DFT results

alpha-SnS (Pnma) by r2SCAN+D3 => high-frequency relative permittivity 12.3 [experiment: electronic permittivity 14 (single crystal, along c, 300 K, oscillator fit to polarised far-infrared reflectivity)]
HgSb4S8 (C2/c, #15), r2SCAN-D4 optimized structure by DFT (r2SCAN) => high-frequency relative permittivity 9.90 [experiment: electronic permittivity 7 (livingstonite, 295 K)]
ZnGd2BaO5 (Pnma, #62), r2SCAN+D3 geometry by hybrid DFT (HSE06) (remark: on the structure from r²SCAN+D3) => high-frequency relative permittivity 4.12
B1 RbCl by DFT (r2SCAN) => high-frequency relative permittivity 2.24 [experiment: electronic permittivity 2.19 (rock-salt, square of optical refractive index)]